DFT results

compound, symmetry, functional, bulk modulus (Reuss bound) at 300 K calculated with r²SCAN [GPa], measured
scheelite strontium tungsten oxide, -, "r2SCAN, Reuss's bound at 300 K", 68.7, bulk modulus 64 GPa
Ni₂TiO₄ (nickel orthotitanate), "Fd3̄m, #227", "r2SCAN, Reuss's bound at 300 K", 192.5, -
rock-salt HfN, Fm-3m, "r2SCAN, Reuss's bound at 300 K", 272.7, bulk modulus 260 GPa
Hf₄BN₃, "Pm3̄m, #221", "r2SCAN, Reuss's bound at 300 K", 242.4, -
NiPdTe (nickel palladium telluride), "Pnma, #62", "r2SCAN, Reuss's bound at 300 K", 118.1, -
zinc orthosilicate-III, "Pnma, #62", "r2SCAN, Reuss's bound at 300 K", 87.9, -
HfMoN (hafnium molybdenum nitride), "P4/nmm, #129", "r2SCAN, Reuss's bound at 300 K", 260.4, -
rock-salt yttrium monosulphide, "Fm3̄m, #225", "r2SCAN+rVV10, Reuss's bound at 300 K", 98.0, "bulk modulus 96.95 GPa (single crystal, from ultrasonic single-crystal elastic constants)"
La3In5O12, Ia-3d, "r2SCAN, Reuss's bound at 300 K", 125.9, -
Ti₄SiN₃, "P6₃/mmc, #194", "r2SCAN, Reuss's bound at 300 K", 221.7, -
Zr₃Se (zirconium selenide), "P4₂/n, #86", "r2SCAN, Reuss's bound at 300 K", 116.3, -
ZrNiSi2, Cmcm, "r2SCAN, Reuss's bound at 300 K", 162.2, -
intermetallic ZrZnGa₂, "P4/mmm, #123", "r2SCAN, Reuss's bound at 300 K", 106.1, -
ordered Rb₀.₂₅Na₀.₇₅Li₃SiO₄, "I4/m, #87", "r2SCAN, Reuss's bound at 300 K", 70.1, -
LuTiTaO₆ (lutetium titanium tantalum oxide), "Pna2₁, #33", "r2SCAN, Reuss's bound at 300 K", 191.8, -
Bi₄As₃Se, "Pm, #6", "r2SCAN+rVV10, Reuss's bound at 300 K", 39.1, -
Ti5NbO12, C2/m, "r2SCAN, Reuss's bound at 300 K", 213.8, -
YNi₄Ge₂ (yttrium nickel germanide), "P4₂/mnm, #136", "r2SCAN, Reuss's bound at 300 K", 146.9, -
Zr₃AlN (zirconium aluminum nitride), "Cmcm, #63", "r2SCAN, Reuss's bound at 300 K", 140.2, -
In₂TeO₆ (indium tellurate), "P321, #150", "r2SCAN, Reuss's bound at 300 K", 159.0, -
alpha-trizinc divanadate, -, "r2SCAN, Reuss's bound at 300 K", 123.3, "bulk modulus 120 GPa (orthorhombic ambient phase, 300 K, high-pressure synchrotron powder XRD)"
MgZr₃O (magnesium zirconium oxide), "Cmcm, #63", "r2SCAN, Reuss's bound at 300 K", 101.8, -
Zr₅N₆ (zirconium nitride), "C2/m, #12", "r2SCAN, Reuss's bound at 300 K", 210.2, -
TiIrSi (titanium iridium silicide), "Pnma, #62", "r2SCAN, Reuss's bound at 300 K", 216.1, -